DFT results

formula & space group & system & lab value & functional & remark & result \\
\hline
LiCu3O8 & Amm2 & - & - & GGA-PBEsol & - & calculated band gap 0.00 eV \\
BiMnO$_{3}$ & R3, No. 146 & - & - & r2SCAN meta-GGA & not the ground state; doubtful: it includes the strain energy of another functional's geometry & formation energy -1.65 eV per atom \\
Sn3GeO8 & I-42m & +1.2% biaxial strain in the (001) plane & - & rigid-ion Morse (force field) & - & energy relative to the unstrained cell 5.200 meV/atom; mean in-plane stress, positive in tension 6.072 GPa \\
Ba$_{2}$MnCoO$_{6}$ & P4/mmm, No. 123 & - & - & r2SCAN meta-GGA & - & net magnetic moment 0.70 μB per atom \\
TaNb3WC5 & R3m & - & - & GGA-PBE & - & density of states within about 0.2 eV of the Fermi level 0.364 states/eV per atom \\
Pb2SnTiO6 & Amm2 & - & - & SevenNet-l3i5 (machine-learned potential) & - & volume 15.0 Å³ per atom \\
Ta$_{3}$Al$_{5}$ & P4/mmm, No. 123 & - & - & PET-OMAD-S (machine-learned potential) & - & elastic constant C44 90.87 GPa; Poisson's ratio (Hill average) 0.275 \\
Sc$_{2}$GaAl$_{3}$N$_{6}$ & Cm, No. 8 & - & - & PET-OMAD-S (machine-learned potential) & - & energy relative to the C2/m order with 57% unlike pairs -18.32 meV/atom \\
ordered SnS$_{1.5}$Se$_{0.5}$ & P3m1, No. 156 & fixed W$_{2}$S$_{3}$Se cell & - & PBE+D3(BJ) & - & density of states within about 0.2 eV of the Fermi level 0.468 states/eV per atom \\
BaSnO$_{2}$S & P4/mmm, No. 123 & pressurized to 4 GPa & - & GGA-PBEsol & - & calculated band gap 0.00 eV \\
Tl$_{9}$Sb$_{2}$AsS$_{9}$ & P3m1, No. 156 & ε$_{biax}$ = +3% in the (11$\bar{2}$0) plane & - & HSE06@PBE & - & calculated smallest direct gap 2.219 eV \\
rhombohedral BaTiO3 & R3m & +1.5% shear strain between [0001] and [11-20] & unstrained BaTiO3 (tetragonal, P4mm): band gap 3.2 eV (approximate) & GW (G0W0 from LDA) & - & calculated band gap 4.26 eV \\
LuAlO$_{3}$ & I4/mcm, No. 140 & - & - & GGA-PBEsol & - & formation energy -3.42 eV per atom \\
B$_{2}$NP & Cmm2, No. 35 & pressurized to 2 GPa & - & r2SCAN+D3(BJ) & - & longest distance from B to its first shell of neighbours 1.546 Å; change in volume -5.926 % \\
TiO2(B) & C2/m & +1.6% biaxial strain in the (001) plane & unstrained TiO2 (P42/mnm): volume 10.39 Å³/atom (300 K, diffraction) & GGA-PBEsol & - & volume 12.1 Å³ per atom \\
wurtzite InAs & - & - & InAs (F-43m): shear modulus 28 GPa, Young's modulus 74 GPa & GGA-PBEsol & doubtful & shear modulus (Hill average) 24.13 GPa; Young's modulus (Hill average) 63.24 GPa; elastic constant C11 89.43 GPa; elastic constant C12 45.12 GPa; elastic constant C13 30.60 GPa; elastic constant C33 109.3 GPa \\